DFT results

crystal, symmetry, system, functional, remark, result, experiment
TaHfW2N4 (tantalum hafnium tungsten nitride), Pmm2, Pmm2 order with 22% unlike pairs, WC, -, density of states within about 0.4 eV of the Fermi level 0.273 states/eV per atom, -
VNbS4 (vanadium niobium sulfide), -, "2D sheet, +2% uniaxial strain along a shortest lattice vector, other dimensions held", LDA, doubtful, "energy relative to the unstrained cell 4.234 meV/atom; uniaxial stress, positive in tension 2.122 N/m", -
MgZnCo2F10, C2, -, optB88-vdW, -, theoretical band gap 0.20 eV, -
B2 RuAl, -, +2.4% biaxial strain in the (001) plane, PBEsol, without LO-TO splitting, highest zone-center phonon frequency 308 cm-1, -
Nb-Ag compound NbAg, P4/mmm, +3% biaxial strain in the (001) plane, PBEsol, -, volume 17.1 Å³/atom, -
RuCo2, P-3m1, -, PBE, -, net magnetic moment 1.00 μB/atom, -
Ag2CuIn, Pmm2, -, PBEsol, -, lowest optical phonon at the zone centre (negative if imaginary) 72.15 cm⁻¹, -
B1 LiCl, -, -, r2SCAN+SOC, -, volume 16.7 Å³/atom, volume = 17.00 Å³/atom (diffraction)